Computed values

Cu₂Al₅ (space group R3̄m, #166), substitutional Sn impurity at the Al site (Sn_Al) (next to 12 Al), 1-in-35 replacement | PET-OMAD-S (machine-learned potential) | substitution energy E_sub: 0.78 eV
AgPSe (space group Pnma, #62) | MS-PBEl | density of states within about 0.4 eV of the Fermi energy: 0.112 states/eV per atom
La2Co (space group R-3m) | PBEsol | density of states within about 0.4 eV of the Fermi energy: 0.961 states/eV per atom
HfTiSe₃Te (space group P3m1, #156), substitutional Sb impurity at the Te site (Sb_Te), 1-in-4 replacement | LDA (remark: doubtful: it includes the strain energy of another functional's geometry) | substitution energy E_sub: 1.05 eV
Ce4Pd8CuPtGa6 (space group I-42m) | MS0 (remark: doubtful: the cells may be in different spin or electronic states, so their differences needn't come from the stated change) | net magnetization: 0.21 μ_B/atom
Cu₂ZnSiTe₂Se₂ (space group P1, #1) | PBEsol (remark: doubtful: the gap is so narrow that the bands may be inverted) | me*: 0.07 m_e
PrRh₂Si₂(100) slab (space group I4/mmm, #139), film thickness 4.0 Å | PBEsol | ⟨dNN⟩: 2.445 angstrom | slab thickness between the outermost nuclei: 2.225 angstrom | shortest interatomic contact: 2.321 angstrom
PdNiCu2 (space group R-3m), (10-10) surface, 4.5 Å film | PBEsol | density of states within about 0.2 eV of the Fermi energy: 1.020 states/eV per atom | spin polarization P close to the Fermi level: -47.44 % | largest local magnetic moment (spin contribution): 0.635 μB
Hf3Zr3GaBi2 (space group P-62m) | HSE06 | K0: 114 GPa
La₆Al₇(101̄1) slab (space group R3̄m, #166), film thickness 14.9 Å | r²SCAN | density of states within about 0.2 eV of the Fermi energy: 0.799 states/eV per atom
In₃Te₂ (space group C2/m, #12) | r²SCAN | density of states within about 0.4 eV of the Fermi energy: 0.316 states/eV per atom
Ru₂Al₃ (space group I4/mmm, #139), substitutional Ge impurity at the Ru site (Ge_Ru), 1-in-10 replacement | HSE06 | density of states within about 0.4 eV of the Fermi energy: 0.234 states/eV per atom
Ga₄BP₅ (space group I4̄m2, #119), substitutional Sb impurity at the P site (Sb_P) (site 2 of 3), 1-in-25 replacement | GLLB-SC | theoretical maximum bandgap in the neighbourhood of the Fermi energy: 1.184 eV | theoretical energy gap between occupied and unoccupied states: 1.184 eV
In₃Al₂Sb₅(100) slab (space group Imm2, #44), film thickness 4.5 Å | PET-OMat-S (machine-learned potential) | γ_surf: 0.35 J m⁻²
NiPt (space group I41/amd) | r²SCAN | volume per atom: 13.1 Å^3/atom
Fe5Co2Pt2Ni (space group P4mm), (110) surface, 3.8 Å film | r²SCAN+rVV10 (remark: doubtful: it includes the strain energy of another functional's geometry) | γ_surf: 2.59 J m⁻²
barium orthovanadate (space group R3̄m, #166) | HSE06 | volume per atom: 15.9 Å^3/atom [expt.: volume = 15.88 Å³/atom (diffraction)]
Cs₂NaScH₆(110) slab (space group Fm3̄m, #225), film thickness 12.5 Å | N12-SX | theoretical energy band gap: 3.96 eV
Cr₂AsPS₈ (space group Cm, #8) | PBEsol+U+SOC | net magnetization: 0.50 μ_B/atom
TiMoVO₆(100) slab (space group P4₂nm, #102), film thickness 9.4 Å | HSE06 (remark: doubtful: this k-mesh is coarse for a metal) | electron affinity χ: 5.34 eV
SrRhGeSi2 (space group I4mm), neutral Rh vacancy, 25-atom cell | r²SCAN | mean outward displacement of first-shell atoms from the defect site: 0.045 angstrom | maximum displacement of a host atom from its unrelaxed position: 0.272 angstrom
WMo8 (space group I4/mmm) | EAM (force field) | lowest zone-center optical phonon frequency (negative if imaginary): 120.2 cm⁻¹
SnSe₃(100) slab (space group P2₁/m, #11), film thickness 11.1 Å | HSEsol | theoretical energy band gap: 0.47 eV
CoCuO3 (space group R-3), (11-20) surface, 9.7 Å film | PBEsol (remark: doubtful) | ⟨dNN⟩: 1.819 angstrom | slab thickness between the outermost nuclei: 8.981 angstrom | shortest interatomic contact: 1.684 angstrom
Ba₂MoCrO₆ (space group Fm3̄m, #225), substitutional Nb impurity at the Mo site (Nb_Mo), 1-in-4 replacement | r²SCAN+rVV10 | density of states within about 0.4 eV of the Fermi energy: 0.211 states/eV per atom | spin polarization P close to the Fermi level: -99.21 % | total spin magnetic moment of the cell: 9 μB | largest local magnetic moment (spin contribution): 2.404 μB
Ti2NbMoC4 (space group R-3m), (11-20) surface, 4.6 Å film | r²SCAN+SOC (remark: doubtful: it includes the strain energy of another functional's geometry) | γ_surf: 3.43 J m⁻²
Cd2Zn4S3Te3 (space group P3m1), neutral S vacancy (next to 1 Cd and 3 Zn), 48-atom cell, from the pure elements | PBEsol | defect formation energy: 2.79 eV
RuPtAgAl (space group F4̄3m, #216), neutral Pt vacancy (V_Pt), 32 atoms/cell | PBEsol | density of states within about 0.4 eV of the Fermi energy: 0.876 states/eV per atom
Cs4RhO4 (space group C2/m), N substituting for O, 1 in 16 | r²SCAN+rVV10 | total spin magnetic moment of the cell: 9 μB | largest local magnetic moment (spin contribution): 1.466 μB
MnCoGe (space group P31m, #157), neutral Ge vacancy (V_Ge) (next to 3 Co and 6 Mn), 27 atoms/cell | PBEsol | density of states within about 0.4 eV of the Fermi energy: 0.698 states/eV per atom | spin polarization P close to the Fermi level: -24.01 % | total spin magnetic moment of the cell: 35.98 μB | largest local magnetic moment (spin contribution): 3.248 μB
Hf₄GaAsN₂(112̄0) slab (space group P6̄m2, #187), film thickness 6.6 Å | HSE06 | theoretical energy band gap: 0.00 eV
K₄Cu₂AsSb (space group Amm2, #38), neutral K self-interstitial (Kᵢ), relative to the pure elements, supercell of 32 atoms | r²SCAN | defect formation energy: 1.89 eV